{"compound": "Al4SnSiS2", "space_group": "I-4, #82", "method": "DFT-PBEsol", "bulk modulus [GPa]": 62}
{"compound": "TiIrAgAl6", "space_group": "P4mm, #99", "method": "DFT-PBEsol", "remark": "without LO-TO splitting", "top optical phonon [cm⁻¹]": 377}
{"compound": "Hf2Zr4Ni3Ru3", "space_group": "I4/mmm, #139", "method": "WC", "density of states within about 0.4 eV of the Fermi level [states/eV per atom]": 0.835}
{"compound": "InGaS2Te", "space_group": "Cc, #9", "method": "r2SCAN+D3(BJ)", "hole mass (harmonic mean over directions) [m_e]": 0.744, "highest zone-centre vibration of the computed cell [cm⁻¹]": 385.8}
{"compound": "Ca2AgAuO4", "space_group": "C2/m, #12", "method": "CAM-B3LYP", "remark": "without LO-TO splitting", "top optical phonon [cm⁻¹]": 601}
{"compound": "TaNi2Ga", "space_group": "Fm-3m, #225", "experimental value": "volume = 13.05 Å³/atom (diffraction)", "method": "DFT-r2SCAN", "volume [Å³ per atom]": 13}
{"compound": "LiScI4", "space_group": "P2/m, #10", "method": "rVV10", "remark": "doubtful", "mean electron mass [electron masses]": 0.97}
{"compound": "CsKAuP", "space_group": "Ama2, #40", "method": "DFT-r2SCAN", "energy of formation [eV per atom]": -0.6}
{"compound": "FeGa2Se4", "space_group": "I-4", "method": "DFT-HSE06", "remark": "doubtful", "calculated band gap [eV]": 1.8}
{"compound": "ordered Sc0.5Al0.5N", "space_group": "P4/nmm, #129", "system": "pressurized to 1.5 GPa", "method": "DFT-HSE06", "lowest optical phonon at the zone centre (negative if imaginary) [cm⁻¹]": 127.1}
{"compound": "InSn", "space_group": "P63/mmc, #194", "method": "DFT-HSE06", "remark": "doubtful", "mean Fermi velocity [10⁵ m/s]": 12.46}
{"compound": "ScPdGa", "space_group": "P-6m2, #187", "method": "DFT-PBEsol", "volume [Å³ per atom]": 17}
{"compound": "CrB-type NbB", "space_group": "Cmcm, #63", "system": "under biaxial strain of +1.6% in the (001) plane", "method": "optB88-vdW", "lowest optical phonon at the zone centre (negative if imaginary) [cm⁻¹]": 199.9}
{"compound": "V2MoCr", "space_group": "Fm-3m", "system": "+0.75% uniaxial strain along [110]", "method": "HISS", "lowest optical phonon at the zone centre (negative if imaginary) [cm⁻¹]": 237.9}
{"compound": "Na2AcLuS4", "space_group": "P2/m, #10", "method": "DFT-r2SCAN", "remark": "without LO-TO splitting", "top optical phonon [cm⁻¹]": 282}
{"compound": "CaNiAlSi2", "space_group": "I-4m2, #119", "method": "DFT-HSE06", "lowest optical phonon at the zone centre (negative if imaginary) [cm⁻¹]": 108.5}
{"compound": "AgGeNO", "space_group": "Pmmn", "method": "SCAN", "density of states within about 0.2 eV of the Fermi level [states/eV per atom]": 0.145}
{"compound": "NbWMoO9", "space_group": "P3m1, #156", "method": "vdW-DF2", "net moment [μB per atom]": 0.0}
{"compound": "LaAu3B", "space_group": "Pm-3m, #221", "method": "DFT-r2SCAN", "energy of formation [eV per atom]": -0.3}
{"compound": "C4VMo7", "space_group": "P3m1, #156", "method": "DFT-PBEsol", "bulk modulus [GPa]": 284}
{"compound": "Ba2GeS4", "space_group": "Ama2, #40", "experimental value": "Ba2GeS4 (Pnma): volume = 26.92 Å³/atom (diffraction)", "method": "r2SCAN-L", "volume [Å³ per atom]": 29}
{"compound": "Ni7PdSi4", "space_group": "I-42m, #121", "method": "DFT-PBEsol", "remark": "without LO-TO splitting", "top optical phonon [cm⁻¹]": 428}
{"compound": "Y3TiRu4", "space_group": "P4/mmm, #123", "method": "PET-OMat-S (machine-learned potential)", "elastic constant C44 [GPa]": 32.94, "Poisson's ratio (Hill average)": 0.339, "longitudinal speed of sound in a polycrystal [km/s]": 4.768, "transverse speed of sound in a polycrystal [km/s]": 2.351, "elastic Debye temperature [K]": 297.9}
{"compound": "Sr2PtAl", "space_group": "R3m", "method": "DFT-HSE06", "energy of formation [eV per atom]": -0.7}
{"compound": "La4In2O", "space_group": "I4/mmm", "method": "DFT-HSE06", "elastic constant C33 [GPa]": 80.80, "elastic constant C44 [GPa]": 21.18, "Poisson's ratio (Hill average)": 0.280, "longitudinal speed of sound in a polycrystal [km/s]": 3.896, "transverse speed of sound in a polycrystal [km/s]": 2.154, "elastic Debye temperature [K]": 229.3}
{"compound": "LaYO2", "space_group": "R-3m, #166", "method": "MACE-MPA-0 (machine-learned potential)", "shear modulus (Hill average) [GPa]": 45.16, "Young's modulus (Hill average) [GPa]": 118.0, "elastic constant C11 [GPa]": 151.7, "elastic constant C12 [GPa]": 60.72, "elastic constant C13 [GPa]": 72.00, "elastic constant C33 [GPa]": 223.1}
{"compound": "Nb2Mn", "space_group": "I4/mcm, #140", "method": "HISS", "net moment [μB per atom]": 0.5}
{"compound": "MgSiF6", "space_group": "Fm-3m", "method": "SevenNet-0 (machine-learned potential)", "lowest optical phonon at the zone centre (negative if imaginary) [cm⁻¹]": -59.66}
{"compound": "CaRh3SiGe", "space_group": "P-6m2, #187", "method": "DFT-PBEsol", "volume [Å³ per atom]": 16}
{"compound": "Cd2Hg2ZnSe5", "space_group": "R3m, #160", "method": "DFT-r2SCAN", "remark": "without LO-TO splitting", "top optical phonon [cm⁻¹]": 219}
{"compound": "CaAg2In", "space_group": "Fm-3m, #225", "system": "pressurized to 4.5 GPa", "method": "DFT-r2SCAN", "remark": "without LO-TO splitting", "top optical phonon [cm⁻¹]": 218}
{"compound": "BaRu2GeAs", "space_group": "I4mm, #107", "method": "optB86b-vdW", "calculated band gap [eV]": 0.0}